DFT results

| compound | symmetry | case | functional | result | experiment |
|---|---|---|---|---|---|
| rock-salt caesium fluoride | - | - | RPBE | bulk modulus B 15 GPa | bulk modulus 25 GPa |
| alpha-caesium chloride | - | - | optB86b-vdW | effective isotropic shear modulus μ 12.1 GPa; Young's modulus (isotropic average) 30.1 GPa; ν_iso 0.245; elastic stiffness c11 38.9 GPa; elastic stiffness c12 10.1 GPa; elastic stiffness c13 10.1 GPa | shear modulus 10.1 GPa (298 K, Hill average of single-crystal elastic constants, ultrasonic), Young's modulus 25.17 GPa (CsCl structure, polycrystal, 298 K, Voigt-Reuss-Hill average of single-crystal constants, from single-crystal elastic constants), Poisson's ratio 0.264 (isotropic value compiled from measured elastic data), C11 37 GPa (CsCl type, 298 K), C12 8.89 GPa (single crystal, 300 K) |
| Tl6SI4 | P4/mnc | - | vdW-DF-cx | calculated direct gap E_g^dir 1.42 eV | band gap 2.1 eV |
| cadmium monoantimonide (CdSb) | Pbca | - | LDA | effective isotropic shear modulus μ 21.6 GPa; Young's modulus (isotropic average) 57.1 GPa; ν_iso 0.321; elastic stiffness c11 79.1 GPa; elastic stiffness c12 40.2 GPa; elastic stiffness c13 34.7 GPa | - |
| rock-salt SrO | Fm-3m | - | revTPSS | calculated direct gap E_g^dir 3.41 eV | smallest direct gap 5.79 eV (NaCl structure, 2 K, at X) |
| ZnS2 | Pa-3 | on the r2SCAN structure | r2SCAN0 | calculated direct gap E_g^dir 3.76 eV | - |
| spinel manganese thiochromite | Fd-3m | - | optB88-vdW | spin magnetic moment of Mn 3.84 Bohr magnetons; spin magnetic moment of Cr 2.54 Bohr magnetons | ordered moment 4.7 μB (for Mn, at 4.2 K, by neutron diffraction), ordered moment 3 μB (for Cr, at 4.2 K, by neutron diffraction) |
| L12 ThRh3 | - | - | RPBE | enthalpy of formation -0.71 eV per atom | formation enthalpy -321.7 kJ/mol (cubic, 298 K) |
| crednerite CuMnO2 | - | - | r2SCAN+D3 | mean atomic volume 11.3 Å^3/atom | volume 11.38 Å³/atom (diffraction) |
| MgZn2-type HfAl2 | - | - | r2SCAN | cohesive energy (E_c) 5.03 eV per atom | - |
| ferrous aluminate spinel | - | - | r2SCAN+rVV10 | effective isotropic shear modulus μ 82.8 GPa; Young's modulus (isotropic average) 220 GPa; ν_iso 0.327; elastic stiffness c11 279 GPa; elastic stiffness c12 178 GPa; elastic stiffness c13 178 GPa | shear modulus 84.5 GPa (single crystal, MHz ultrasonics), Poisson's ratio 0.324 (spinel, 298 K, Hill average from single-crystal constants, ultrasonic pulse), C11 266 GPa (hercynite, spinel, single crystal, 298 K), C12 182.5 GPa (hercynite, spinel, single crystal, 298 K) |
| disodium trititanate (Na2Ti3O7) | P21/m | - | r2SCAN | unit-cell parameter a 8.551 Å; b 3.784 Å; c lattice constant 9.137 Å; β angle 101.72 ° | - |
| indium mononitride (InN) | - | - | optB86b-vdW | v_L 5.40 km s⁻¹; transverse sound velocity v_t 2.77 km s⁻¹; Debye temperature T_D 368 K | Debye temperature 660 K (wurtzite, calorimetric, calorimetry) |
| NbI5 | P-1 | - | SCAN | calculated bandgap 0.99 eV | NbI5 (phase not stated): band gap 1.0 eV |
| potassium metatantalate (KTaO3) | Pm-3m | - | vdW-DF-cx | unit-cell parameter a 3.994 Å | a = 3.98 Å (cubic) |
| dimorphite (As4S3) | Pnma | - | PBE | enthalpy of formation -0.12 eV per atom | - |
| K4Nb2S11 | Pca21 | - | vdW-DF-cx | enthalpy of formation -0.98 eV per atom | - |
| Cu2NiSn | Fm-3m | - | HSE06 | enthalpy of formation 0.01 eV per atom | Cu2NiSn (alloy, Fm-3m): formation enthalpy -56.39 kJ/mol, or -0.1461 eV/atom (298 K, tin solution drop calorimetry) |
| BeTe | F-43m | - | SCAN | unit-cell parameter a 5.646 Å | a = 5.626 Å (sphalerite, 298 K) |
| monoclinic zirconium(IV) oxide | - | - | r2SCANh | bulk modulus B 194 GPa | bulk modulus 187 GPa (single crystal, average of single-crystal elastic constants from Brillouin scattering) |
| Mn5Si3-type pentatitanium trisilicide | - | - | HSE06 | unit-cell parameter a 7.413 Å; c lattice constant 5.093 Å | a = 7.465 Å (hexagonal) |
| cuprostibite (dicopper antimonide) | - | - | BLYP | enthalpy of formation 0.11 eV per atom | formation enthalpy -2.74 kcal/mol (298 K) |
| cubic perovskite CsCaCl3 | Pm-3m | - | r2SCAN-L | mean atomic volume 31.1 Å^3/atom | - |
| rock-salt strontium monotelluride | Fm-3m | after r2SCAN+rVV10 structural relaxation | HSE06 | calculated bandgap 2.43 eV | smallest direct gap 3.6 eV (optical spectroscopy) |